First-principles data

Calculations on L10 FePt (constrained to the RuPt lattice) with vdW-DF-cx yield a density of states N(E) averaged over approximately EF ± 0.2 eV of 0.662 states/eV per atom, an avg. Fermi velocity vF of 5.037 10⁵ m/s, a degree of spin polarisation around EF of -42.71 % and a max. atomic spin moment ms of 2.942 μ_B. Experimentally, FePt (P4/mmm) has an ordered moment of 2.8 μB (for Fe, by neutron diffraction, on a bulk sample).